DFT results

At the PET-OMAD-S (machine-learned potential) level, Ga2In2K (I4/mmm) shows a volume of 24.9 Å³/atom.

According to PET-MAD-S 1.6 (machine-learned potential), Cu2In2SSe3 (C2) has a volume of 23.7 Å³/atom.

According to PET-OMAD-S (machine-learned potential), GeSb2Se4 (R-3m) (remark: doubtful: it relaxed to a cell whose proportions differ from the given one's by over 8%) has a volume of 23.6 Å³/atom.

According to GGA-PBEsol, Al2CuAg (Pmmm) has a volume of 14.6 Å³/atom.

Experimentally, Pt2Si (I4/mmm) has a volume of 15.49 Å³/atom (diffraction). At the SevenNet-l3i5 (machine-learned potential) level, Pt2Si (I4/mmm) (remark: doubtful) shows a volume of 15.8 Å³/atom.

At the GGA-PBE level, TaFeO4 (Cmcm) shows a volume of 13.6 Å³/atom.

According to rSCAN, ordered GaSe0.5S0.5 (Pmn21) has a volume of 24.6 Å³/atom.

At the r2SCAN meta-GGA level, Zn3Li (P63/mmc) shows a volume of 13.8 Å³/atom.

At the SevenNet-l3i5 (machine-learned potential) level, BaTaO3 (R-3m) shows a volume of 14.1 Å³/atom.

According to PET-MAD-S 1.6 (machine-learned potential), Hf2Al4C5 (R-3m) has a volume of 11.8 Å³/atom.

According to GGA-PBEsol, Sn2Ni2CoS2 (C2/m) has a volume of 15.5 Å³/atom.

At the optB88-vdW level, HfTe2 (C2/m) shows a volume of 31.8 Å³/atom.